Computed values

ordered Sn0.5Ge0.25Si0.25 (R-3m, No. 166) | PET-OMAD-S (machine-learned potential) | VRH shear modulus G: 21.97 GPa | aggregate Young's modulus Y (VRH): 57.81 GPa | single-crystal elastic constant C11: 83.62 GPa | single-crystal elastic constant C12: 36.17 GPa | single-crystal elastic constant C13: 33.14 GPa | single-crystal elastic constant C33: 99.84 GPa
WSSe (C2/m, No. 12), ultrathin sheet, 1L | HSE06@PBE | calculated energy gap: 2.2 eV [experiment: WSSe (P3m1): optical gap = 1.9 eV (film, 1 layer, 0 K, photoluminescence)]
Ge2SbGaTe5 (P3m1, No. 156), substitutional In impurity at the Ge site (site 1 of 2), 25% In doping | rev-vdW-DF2 | density of states N(E) averaged over approximately E_F ± 0.4 eV: 0.319 states/eV per atom
AlBN2, ultrathin sheet | SCAN | ionization energy: 5.5 eV